Compound; Symmetry; Case; Method; Remark; Mean atomic volume [Å³ per atom]; experiment
Fe6CuSn4; R-3m; -; PET-OMat-S (machine-learned potential); -; 15.8; -
CoNiGeSi; Pmm2; +0.8% uniaxial strain along [001]; PET-OMat-S (machine-learned potential); doubtful: it relaxed to a cell whose proportions differ from the given one's by over 8%; 12.3; -
Ru2Cu3Al5; P4/mmm; -; r²SCAN; -; 13.1; -
TlGaSeTe; Fmmm; -; LDA; -; 27.1; -
TiTa2NbO8; Immm; -; CHGNet 0.3.0 (machine-learned potential); -; 11.8; -
Sc2GaN3; I4/mmm; -; PBEsol; -; 10.7; -
Ag2In2SeTe3; C2; under biaxial strain of -2.4% in the (001) plane; PBEsol; -; 30.7; -
VO2; I4/mmm; under biaxial strain of +1% in the (100) plane; r²SCAN; -; 23.2; unstrained VO2 (P21/c): volume = 9.84 Å³/atom (diffraction)
ZnSnO3; R3c; -0.75% uniaxial strain along [0001]; PBE; -; 11.7; -
FeTi2CSn; P4/mmm; -; PBE; not the ground state; 14.2; -
Mg4GeSiO8; P3m1; -1.6% strain applied along the [0001] axis; rigid-ion Morse (force field); -; 11.0; -
SnPtSe4; P-3m1; -; rVV10; -; 24.2; -
MnBi2Te4; R-3m; +3% strain applied along the [11-20] axis; PET-OMat-S+D3(BJ) (machine-learned potential); not the ground state; 30.9; unstrained MnBi2Te4 (R-3m): volume = 31.69 Å³/atom (diffraction)
CdI2-type SnSe2; -; under biaxial strain of -1.5% in the (0001) plane; rev-vdW-DF2; -; 26.6; unstrained SnSe2 (P-3m1): volume = 25.64 Å³/atom (diffraction)
MoFeIr2B2; Pmn21; under biaxial strain of +1% in the (010) plane; PBEsol; -; 11.3; -
Pt5NiSi3; Amm2; -; MACE-MPA-0 (machine-learned potential); -; 14.4; -